First-principles data

r2SCAN+D4 gives Bi3AuSe2 (P-3m1) a net magnetic moment μ of 0.00 μB per atom.
HSE06 predicts that Rb2NaBiCl6 (Fm-3m) has a theoretical smallest valence-to-conduction band separation at the same k-point of 4.90 eV.
r2SCAN+U gives sodium hexafluorochromate(III) (No. 146) (remark: the magnetic order is undecided) a largest local moment of 2.41 μB, a net magnetization of 0.28 T and an E(lowest non-FM order) − E(FM) of 0.0 meV per magnetic atom.
r2SCAN gives Li4SeO5 (C2/c) a theoretical smallest valence-to-conduction band separation at the same k-point of 3.59 eV.
r2SCAN predicts that BaMgH4 (Cmcm) has a crystallographic density Dx of 3.40 g/cm^3, a decomposition energy (negative if stable) of 5 meV per atom and an E_coh of 2.69 eV atom⁻¹.
r2SCAN+D4 gives (SBr3)(BBr4) (R3m) a net magnetic moment μ of 0.00 μB per atom.
HSE06 predicts that Tb2S3 (R-3c) (remark: 4f levels left out) has a theoretical energy band gap of 3.33 eV.
r2SCAN+U predicts that KNiO5P (No. 33) has a crystallographic density Dx of 3.44 g/cm^3, a decomposition energy (negative if stable) of 154 meV per atom and a density of states at the Fermi energy of 0.16 per eV per atom.
r2SCAN predicts that GaMgSc (No. 63) has a net magnetic moment μ of 0.08 μB per atom.
r2SCAN gives tetra-auricupride (AuCu) a net magnetic moment μ of 0.00 μB per atom.
r2SCAN+rVV10 predicts that SiH3Br (Cmc21) has an average volume per atom of 17.0 A^3/atom.
PBE predicts that SnMgNa2 (No. 63) has an average volume per atom of 29.9 A^3/atom. In the lab, SnMgNa2 (P63/mmc) shows a volume of 27.85 Å³/atom (293 K, diffraction).
r2SCAN+D4 predicts that tetragonal AgI (P4/nmm) has an enthalpy of formation of -0.28 eV atom⁻¹. As measured, AgI (hexagonal, P63mc) has a formation enthalpy of -14.9 kcal/mol.
r2SCAN+D4 predicts that yttrium bromide (No. 148) has a net magnetic moment μ of 0.00 μB per atom.
r2SCAN predicts that double perovskite InLiK2F6 has a crystallographic density Dx of 3.77 g/cm^3, a decomposition energy (negative if stable) of -11 meV per atom and an E_coh of 4.13 eV atom⁻¹.
DFT (r2SCAN) predicts that infinite-layer FeSrO2 (No. 123) (start: r²SCAN) has an Eg (r2SCAN starting point of G0W0) of 0.52 eV.
r2SCAN predicts that TiCrP2N6 (No. 15) has a net magnetic moment μ of 0.00 μB per atom.
r2SCAN+U predicts that FeBeCl5 (No. 15) has a net magnetic moment μ of 0.00 μB per atom.
BEEF-vdW against the same mixture predicts that PO2 (No. 8) (compare: mixture) (remark: relaxed again to a c axis 7% longer than its try's) has a reaction energy for formation from competing phases with the BEEF-vdW functional of 4 meV per atom.
r2SCAN predicts that EuSiF6 (No. 163) has a crystallographic density Dx of 4.20 g/cm^3, a decomposition energy (negative if stable) of 44 meV per atom and an E_coh of 5.22 eV atom⁻¹.
r2SCAN predicts that L12 ScIr3 (Pm-3m) has a modulus of elasticity in tension of 318 GPa.
r2SCAN+rVV10 gives Ca2BC2N2(CN) (R3m) a crystallographic density Dx of 1.90 g/cm^3, a decomposition energy (negative if stable) of 631 meV per atom and an E_coh of 5.66 eV atom⁻¹.
r2SCAN predicts that Be4YNaN4 (No. 140) has a net magnetic moment μ of 0.00 μB per atom.
PBE predicts that CsH4IF4 (No. 121) has an average volume per atom of 27.8 A^3/atom.
r2SCAN+rVV10 predicts that InGd2 (No. 194) has a crystallographic density Dx of 8.38 g/cm^3, a decomposition energy (negative if stable) of -22 meV per atom, an E_coh of 4.24 eV atom⁻¹ and a density of states at the Fermi energy of 0.83 per eV per atom.
PBE predicts that strontium metasilicate (No. 4) has an enthalpy of formation of -2.96 eV atom⁻¹. Experimentally, SrSiO3 (C2/c) has a formation enthalpy of -1633.9 kJ/mol (298 K).
HSE06 gives CrCd3Te4 (No. 121) a theoretical energy band gap of 0.00 eV.
r2SCAN gives germanium difluoride (No. 19) an average volume per atom of 16.3 A^3/atom. Measurements on it find a volume of 16.73 Å³/atom (diffraction).
r2SCAN+D4 gives PtCOCl2 (No. 81) a lattice energy (E_latt) of 128.1 kJ mol⁻¹.
r2SCAN gives NiFe3N (No. 221) a theoretical energy band gap of 0.00 eV.
r2SCANh predicts that TiHfMg2O6 (No. 146) has an enthalpy of formation of -3.32 eV atom⁻¹.
r2SCAN+rVV10 gives Ni2Cs3I7 (No. 25) an enthalpy of formation of -1.00 eV atom⁻¹.